DFT-LDA run on AgYPo2 in No. 227 finished: electron band mass = 0.08 m₀
PET-OMat-S (machine-learned potential) run on KFeHf2O6 in No. 38 (remark: not the ground state) finished: Hill shear modulus = 53.72 GPa, VRH-averaged elastic modulus E = 142.0 GPa, Poisson's ratio (Voigt–Reuss–Hill average) = 0.322, longitudinal acoustic velocity (polycrystalline average) = 5.617 km s⁻¹, aggregate shear-wave velocity VS = 2.878 km s⁻¹, Debye temperature derived from elastic moduli = 397.9 K
PET-OMat-S (machine-learned potential) run on Sc2Ni6B in No. 225 finished: Hill shear modulus = 41.32 GPa, VRH-averaged elastic modulus E = 114.2 GPa, C11 = 235.5 GPa, C12 = 124.6 GPa, C44 = 33.89 GPa, Poisson's ratio (Voigt–Reuss–Hill average) = 0.382
DFT (r2SCAN) run on Ag2Al3 in No. 139, lattice parameters set to Ru2Al3 values finished: average nearest-neighbor distance ⟨dNN⟩ = 2.597 Å, average of the 14 shortest interatomic distances from the Ag site = 2.778 Å
MACE-MPA-0 (machine-learned potential) run on LiSmS2 in No. 166 finished: cell volume per atom = 21.5 Å3/atom
DFT (PBEsol) run on MgAgCd2Te4 in No. 40 finished: cell volume per atom = 32.9 Å3/atom
DFT (PBEsol) run on CaSc2O4 in Pnma finished: cell volume per atom = 11.5 Å3/atom [measured: volume = 11.80 Å³/atom (diffraction)]
BEEF-vdW run on Mn2Ga2AlIn in No. 8 finished: total magnetic moment per atom = 0.48 μ_B/atom
mBEEF run on Zr2CuAu3 in No. 99 finished: average DOS within approximately ±0.2 eV of the Fermi level = 0.514 states/eV per atom
DFT (PBEsol) run on Lu3ScHfN4 in No. 8, shear strain of +1.5% between the [010] and [100] directions finished: average DOS within approximately ±0.2 eV of the Fermi level = 0.295 states/eV per atom, E_strained − E_unstrained = 1.034 meV per atom, shear stress τ = 1.609 GPa
PET-OMAD-S (machine-learned potential) run on ScHf2VC4 in No. 10 finished: Hill shear modulus = 167.6 GPa, VRH-averaged elastic modulus E = 405.0 GPa, Poisson's ratio (Voigt–Reuss–Hill average) = 0.208, longitudinal acoustic velocity (polycrystalline average) = 7.015 km s⁻¹, aggregate shear-wave velocity VS = 4.258 km s⁻¹, Debye temperature derived from elastic moduli = 625.1 K
TM run on Sr2ZrTiO6 in P4/mmm finished: photon energy at which the absorption coefficient reaches 10 μm⁻¹ = 3.227 eV, spectral reflectance at 589 nm = 17.88 %, index of refraction at 589 nm = 2.465, extinction coefficient at 589 nm = 0.001, index of refraction at 193 nm = 2.363, extinction coefficient at 193 nm = 1.236
DFT (r2SCAN) run on NaBaCoH6 in No. 216, shear strain of +2.25% between the [110] and [001] directions (remark: doubtful) finished: electron band mass = 0.99 m₀
HISS run on Ti2CoPd2Si4 in No. 164, +1.6% strain along [11-20], no Poisson relaxation finished: average DOS within approximately ±0.2 eV of the Fermi level = 0.418 states/eV per atom, E_strained − E_unstrained = 2.995 meV per atom, uniaxial stress σ (positive in tension) = 3.890 GPa
hybrid DFT (HSE06) run on Y5Ga4 in No. 12, lattice parameters set to La5Ga4 values finished: average DOS within approximately ±0.2 eV of the Fermi level = 0.628 states/eV per atom
MACE-MPA-0+D3(BJ) (machine-learned potential) run on C14H8S2 in No. 14, at p = 4 GPa finished: cell volume per atom = 9.5 Å3/atom
PET-MAD-S 1.6 (machine-learned potential) run on Y4AsP2Se in P2/m finished: formation energy from the elements = -1.96 eV atom⁻¹
GAM run on SnVF5 in No. 71, FM ordering finished: average DOS within approximately ±0.4 eV of the Fermi level = 0.470 states/eV per atom, spin polarization near EF = 100 %, largest local magnetic moment (spin contribution) = 1.938 μ_B
DFT (r2SCAN) run on Rb2Li2ZrS4 in No. 5 (remark: doubtful: it includes the strain energy of another functional's geometry) finished: relative energy taking the C222 atomic ordering with 100% unlike-species pairs as zero = 119.3 meV per atom
DFT (PBEsol) run on Hf2Sn in No. 140 finished: cell volume per atom = 21.5 Å3/atom
PET-OMat-S (machine-learned potential) run on In3As2Sb in No. 164 finished: formation energy from the elements = -0.02 eV atom⁻¹
DFT (PBEsol) run on VMo3B4 in No. 36, 40% unlike-species pairs, Cmc21 ordering finished: cell volume per atom = 9.9 Å3/atom
r²SCAN-L run on Ca4NiCu3 in No. 25 finished: average DOS within approximately ±0.2 eV of the Fermi level = 0.447 states/eV per atom
DFT (r2SCAN) run on InAlSe2 in I-42d, at 0.5 GPa finished: calculated VBM–CBM gap = 1.61 eV